Calculated properties

titania (TiO$_{2}$) [No. 62], (001) surface plane, 9.0 Å film by PBEsol -> ionization energy 6.66 eV [experiment: TiO2 (P42/mnm): ionisation energy = 7.57 eV (single crystal, (001) face, UPS work function plus XPS valence-band edge)]
Ac2SiBr2 [P-3m1], sheet, 1 layer by HSE06+D3(BJ) -> ionization energy 4.93 eV
barium monoxide (BaO) [No. 194], (10$\bar{1}$0) surface plane, 7.8 Å film by vdW-DF2 -> ionization energy 3.29 eV [experiment: BaO (Fm-3m): ionisation energy = 5 eV (photoemission threshold)]
TlF [Pmmn], (010) surface, 13.3 Å film by PBEsol -> ionization energy 5.37 eV
zinc metagermanate ilmenite(10$\bar{1}$1) slab, 4.1 Å film by r2SCAN+D3(BJ) -> ionization energy 6.76 eV
Li$_{4}$OBr$_{2}$(100) slab [No. 139], 7.8 Å film by HSE12s -> ionization energy 6.97 eV
CdZn$_{2}$STe$_{2}$(11$\bar{2}$0) slab [No. 156], 6.4 Å film by HSE06 -> ionization energy 5.97 eV
BeHgS$_{2}$(110) slab [No. 122], 7.7 Å film by HSE06 -> ionization energy 6.74 eV